Calculated properties

compound; symmetry; method; volume [Å³ per atom]; experiment
Ta2Tl4S11; P-1; rVV10; 26.3; volume = 25.74 Å³/atom (diffraction)
Rh3Th7; P6_3mc; B3LYP; 28.8; volume = 27.40 Å³/atom (diffraction)
mullite-type Mn2BiO5; -; r²SCAN+U, at 300 K with vibrations; 11.8; volume = 11.59 Å³/atom (diffraction)
Ni3Sn-type LaAl3; P63/mmc; RPBE; 22.9; -